Simulation summary

Sn₃C (P6₃mc, hexagonal)
functional: LDA
formation energy: 0.6 eV per atom

Ti₅Pt₃ (Cmmm, orthorhombic)
functional: LDA
remark: doubtful: it includes the strain energy of another functional's geometry
formation energy: -0.7 eV per atom

chalcopyrite ZnSiP2 (I-42d)
functional: LDA
calculated E_g^dir: 1.129 eV
lab value: smallest direct gap 2.96 eV (chalcopyrite, 298 K, at Gamma)

Fe₃Pb (P6₃/mmc, hexagonal)
functional: GGA-PBEsol
cell volume per atom: 14 Å³/atom

PdV (Pm3̄m, cubic)
functional: vdW-DF2
DOS near E_F (about ±0.2 eV): 1.542 states/eV per atom
largest local magnetic moment (spin contribution): 1.849 μB

Al₃NPAs (Imm2, orthorhombic), under 10 GPa
functional: LDA
calculated band gap: 0.8 eV

HfMoNiSi₂ (I4̄m2, tetragonal), in the HfCoNiSi₂ lattice
functional: HSE
DOS near E_F (about ±0.2 eV): 0.508 states/eV per atom

InB4NAs4 (R3m), -1.2% biaxial strain in the (10-10) plane
functional: HSE
cell volume per atom: 14 Å³/atom

C₄O₆ (P2₁/c, monoclinic)
functional: HSE06+D3(BJ)
cell volume per atom: 12 Å³/atom

LaAgO₃ (Ama2, orthorhombic)
functional: revPBE0
bulk modulus B_0: 107 GPa

MgHgBeS₃ (Imm2, orthorhombic), -4.5% (001) biaxial strain
functional: HSE
calculated band gap: 2.5 eV

ZnWSe₄ (C2/c, monoclinic)
functional: r²SCAN+rVV10
DOS near E_F (about ±0.4 eV): 0.231 states/eV per atom

Hg₂Zn₃S₃Se₂ (R3m, rhombohedral)
functional: Stillinger-Weber (force field)
cell volume per atom: 23 Å³/atom

CsSbCl6 (R-3)
functional: PET-OMat-S (machine-learned potential)
remark: without LO-TO splitting
highest phonon wavenumber at q = 0 (without LO–TO splitting): 308 cm-1

Ba₂CdCaSe₄ (P2/m, monoclinic)
functional: GGA-PBEsol
reciprocal of the direction-averaged inverse hole effective mass: 0.392 m_0
isotropic shear modulus μ (Hill approximation): 20.94 GPa
modulus of elasticity (Hill average): 54.82 GPa
polycrystalline Poisson's ratio ν (Hill average): 0.309
aggregate compressional wave velocity V_P: 3.777 km/s

rhombohedral Al₄C₃, +2% (101̄0) biaxial strain
functional: PET-OMAD-S (machine-learned potential)
average lattice thermal conductivity at room temperature: 17.22 W m⁻¹ K⁻¹
κ_L (⊥ c, 300 K): 18.31 W m⁻¹ K⁻¹
κ_L,c(300 K): 15.02 W m⁻¹ K⁻¹
isotopically pure lattice thermal conductivity κ_pure at room temperature, averaged over x, y and z: 17.26 W m⁻¹ K⁻¹

Sc₂YAl₂N₅ (R3m, rhombohedral)
functional: PET-OMAD-S (machine-learned potential)
isotropic shear modulus μ (Hill approximation): 147.2 GPa
modulus of elasticity (Hill average): 355.0 GPa
elastic constant C11: 410.6 GPa
elastic constant C12: 115.0 GPa
elastic constant C13: 71.12 GPa
elastic constant C33: 479.0 GPa

GeTe₂ (Fdd2, orthorhombic), -3% (001) biaxial strain
functional: DD-r²SCANH
calculated E_g^dir: 1.355 eV

V (Pm3̄n, cubic)
functional: GGA-PBEsol
cell volume per atom: 13 Å³/atom
lab value: V (Im-3m): volume 13.86 Å³/atom (diffraction)

Ba₂BiNbO₆ (R3̄, rhombohedral), (0001) in-plane biaxial strain of +2%, no out-of-plane cell relaxation
functional: HSE
calculated E_g^dir: 3.273 eV
lab value: Ba2BiNbO6 (double perovskite, R-3): smallest direct gap 3.24 eV (film, UV-vis transmission and reflection)

MoSSe (Cm, monoclinic), (100) in-plane biaxial strain of +2.25%, no out-of-plane cell relaxation
functional: rVV10
remark: without LO-TO splitting
highest phonon wavenumber at q = 0 (without LO–TO splitting): 399 cm-1
lab value: MoSSe (P3m1): highest zone-centre phonon 442 cm⁻¹ (film, 1 layer, 10 K, Raman)

Nb2O5 (Ama2)
functional: SevenNet-0 (machine-learned potential)
cell volume per atom: 24 Å³/atom
lab value: Nb2O5 (C2/c): volume 11.91 Å³/atom (diffraction)

Ta₂Mo₃IrAl₂ (P4mm, tetragonal)
functional: HISS
DOS near E_F (about ±0.2 eV): 0.458 states/eV per atom

Cd₂SnGeP₄ (I4̄, tetragonal)
functional: LDA
calculated band gap: 0.6 eV

VNb₂ (I4/mmm, tetragonal)
functional: r²SCAN
DOS near E_F (about ±0.2 eV): 1.549 states/eV per atom
mean magnitude of the group velocity on the Fermi surface: 3.991 10⁵ m/s

Bi₂CrAlO₆ (R3, rhombohedral)
functional: HSE
density: 8.545 g/cm³
avg. NN distance r_NN: 1.990 Å
a-axis length: 5.437 Å
cell parameter along the c axis: 13.51 Å
⟨d_NN⟩ (Al site, 6-fold coordination): 1.925 Å

CsMg₄PAs₂ (P4/mmm, tetragonal), under 4.5 GPa
functional: GGA-PBEsol
cell volume per atom: 23 Å³/atom

SrCu₂SiS₄ (I4̄2m, tetragonal)
functional: SOGGA
remark: doubtful: it includes the strain energy of another functional's geometry
formation energy: -0.9 eV per atom

ZrV₂N (P4/nmm, tetragonal)
functional: GGA-PBEsol
cell volume per atom: 13 Å³/atom

RbGaH4 (F-43m)
functional: GAM
formation energy: -0.1 eV per atom

Rb₂PdF₃I (Amm2, orthorhombic)
functional: r²SCAN
average electron effective mass: 1.09 m_0

ordered Cd₀.₂₅Mg₀.₇₅O (R3̄m, rhombohedral)
functional: GGA-PBEsol
calculated band gap: 2.3 eV